Calculated properties

According to DFT (r2SCAN), RbNaZnO2 (C2/c) has an enthalpy of formation of -1.5 eV/atom.
At the r²SCAN+rVV10 level, TiWS2Te2 (P3m1) shows a mean density of states in a window of roughly ±0.2 eV centred on E_F of 0.277 states/eV per atom.
When CsSbO2 (C2/c) is measured, a = 8.102, b = 9.772, c = 5.576 Å (single crystal, 293 K, single-crystal X-ray diffraction, on the paper's own axes). According to DFT (r2SCAN), CsSbO₂ (C2/c) has a theoretical density of 4.944 g/cm3, a mean nearest-neighbour distance of 2.232 Å, a lattice constant a of 8.117 Å, a lattice parameter b of 10.01 Å, a lattice constant c of 5.573 Å and an angle β between the conventional lattice vectors a and c of 121.7 °.
According to HSE06+D3(BJ), TaNbCSe₂ (C2/m) has a volume of 16 A^3/atom.
According to DFT-LDA, In3Al2P3As2 (R3m) (at 1.5 GPa) has a volume of 23 A^3/atom.
At the HSE06+D3(BJ) level, AsSCl (P3m1) shows a bulk modulus K of 34 GPa.
According to r²SCAN+D3(BJ)-ATM, RhPdZnAl (P4mm) has an enthalpy of formation of -0.8 eV/atom.
At the PET-MAD-S 1.6 (machine-learned potential) level, WV (Fd3̄m) shows an enthalpy of formation of -0.1 eV/atom.